antiperovskite Mn3ZnN: calculated and measured properties

Volume
- calculated, r²SCAN: 12.26 Å³/atom
- calculated, LDA: 10.12 Å³/atom
- calculated, MS2: 11.97 Å³/atom
- calculated, HSE06: 13.15 Å³/atom
- calculated, MACE-MPA-0 (machine-learned potential): 11.12 Å³/atom
- calculated, PET-OMat-S (machine-learned potential): 10.96 Å³/atom
- calculated, r2SCAN+rVV10: 12.2 Å³/atom
- calculated, mBEEF: 12.31 Å³/atom
- calculated, PBEsol: 10.35 Å³/atom
- lab: 11.88 Å³/atom (diffraction)

Lattice constant a
- calculated, r²SCAN: 3.956 Å
- lab: 3.902 Å (295 K)
- lab: 3.9 Å (cubic, 298 K)